Simulation summary

| compound | symmetry | system | theory | remark | result | experimental value |
|---|---|---|---|---|---|---|
| rhombohedral Cl3Cr | R-3, No. 148 | under uniaxial strain of -0.75% in the [11-20] direction | vdW-DF-C09 | - | calculated band gap 1.55 eV | unstrained Cl3Cr (R-3): optical gap 1.76 eV (single crystal, low-temperature absorbance) |
| BInN2 | P-6m2, No. 187 | - | rVV10 | without LO-TO splitting | highest zone-center phonon 874 cm⁻¹ | - |
| Bi2SSeTe | R3m, No. 160 | - | PET-OMAD-S+D3(BJ) (machine-learned potential) | - | formation energy -0.33 eV per atom | - |
| gallium scandium oxide (Ga3ScO6) | R3, No. 146 | - | DFT (PBE) | - | elastic constant C13 110.6 GPa; elastic constant C33 285.2 GPa; elastic constant C44 68.89 GPa; Poisson's ratio (Hill average) 0.316; longitudinal speed of sound in a polycrystal 7.258 km/s; transverse speed of sound in a polycrystal 3.763 km/s | - |
| platinum nickel telluride (PtNiTe2) | R3m, No. 160 | (0001) in-plane biaxial strain of -0.8% | DFT (PBEsol) | - | calculated band gap 0.00 eV | - |
| lead titanium tin oxide (Pb2TiSnO6) | Pmm2, No. 25 | - | hybrid DFT (HSE06) | - | calculated smallest direct gap 3.465 eV | - |
| ordered Mg0.5Cd0.5CoO2 | Pm, No. 6 | - | DFT (PBEsol) | - | mean distance from the Co site to its 4 nearest neighbours 1.951 Å | - |
| C3N3NbTi5 | Cm, No. 8 | - | BLYP | - | density of states within about 0.4 eV of the Fermi level 0.343 states/eV per atom | - |
| GeSi2 | P-3m1, No. 164 | - | DFT (r2SCAN) | - | calculated band gap 0.76 eV | - |
| NaLiTaNbO6 | C2 | -2% biaxial strain in the (100) plane | SevenNet-l3i5 (machine-learned potential) | - | energy relative to the unstrained cell 4.429 meV/atom; mean in-plane stress, positive in tension -2.685 GPa | - |
| magnesium osmium nitride (Mg4OsN4) | P-43m, No. 215 | - | DFT (PBEsol) | doubtful | magnetic moment 0.19 μB per atom | - |
| tin iron germanide (SnFeGe) | Ima2, No. 46 | ferromagnetically ordered | DFT (LDA) | - | density of states within about 0.4 eV of the Fermi level 0.573 states/eV per atom; spin polarisation near the Fermi level -28.62 %; largest spin moment on one atom 1.541 μB | - |